DFT results

HSE06 predicts that strontium pyroantimonate weberite has a theoretical smallest valence-to-conduction band gap at the same k-point of 3.768 eV.

HSE12 predicts that cadmium metastannate (CdSnO3) (P2_1/m) (-0.75% uniaxial strain along [010]) has a theoretical smallest valence-to-conduction band gap at the same k-point of 2.914 eV. As measured, unstrained CdSnO3 (Pnma) has a band gap of 3.0 eV (powder).

HSE06 gives Al5P4As (Imm2) (at 8 GPa) a theoretical smallest valence-to-conduction band gap at the same k-point of 1.955 eV.

PBEsol predicts that AgGaGeO4 (I-4) (on the lattice of AgAlGeO4) has a theoretical smallest valence-to-conduction band gap at the same k-point of 1.313 eV.

r2SCAN+rVV10 predicts that CsLiCdO2 (C2/m) has a theoretical smallest valence-to-conduction band gap at the same k-point of 2.296 eV.

HSE06 gives HgZn3S4 (Cm) (at 2 GPa) a theoretical smallest valence-to-conduction band gap at the same k-point of 2.326 eV.

TM predicts that CdIn2GeO6 (R-3) has a theoretical smallest valence-to-conduction band gap at the same k-point of 1.088 eV.

HSE06 predicts that Sc2GaN3 (Cmcm) has a theoretical smallest valence-to-conduction band gap at the same k-point of 1.887 eV.

HISS gives K2LaTlI6 (R3) (on the lattice of K2YTlI6) a theoretical smallest valence-to-conduction band gap at the same k-point of 4.242 eV.

LDA predicts that GaAl5P5As (Cm) (+2% biaxial strain in the (001) plane) has a theoretical smallest valence-to-conduction band gap at the same k-point of 1.627 eV.

HSE06 predicts that Al2BP2As (P3m1) (+1% biaxial strain in the (0001) plane, other dimensions held) has a theoretical smallest valence-to-conduction band gap at the same k-point of 1.952 eV.

LDA predicts that 1T-hafnium disulphide (+1% biaxial strain in the (0001) plane) has a theoretical smallest valence-to-conduction band gap at the same k-point of 1.734 eV.

HSE06 gives double perovskite MgLa2GeO6 (at 20 GPa) a theoretical smallest valence-to-conduction band gap at the same k-point of 6.079 eV.

HSE06 predicts that rutile germanium oxide has a theoretical smallest valence-to-conduction band gap at the same k-point of 3.849 eV. As measured, GeO2 (P42/mnm) has a band gap of 4.68 eV (rutile).

HSE06 gives tin(II) selenide (SnSe) (P3m1) (-2.4% biaxial strain in the (0001) plane) (remark: doubtful) a theoretical smallest valence-to-conduction band gap at the same k-point of 1.935 eV. Measurements on unstrained SnSe (orthorhombic layered Pmcn, Pnma) find a smallest direct gap of 1.05 eV (300 K, polarised white-light reflection/transmission).

r²SCAN predicts that Sr2CaSnTe4 (P2/m) has a theoretical smallest valence-to-conduction band gap at the same k-point of 2.099 eV.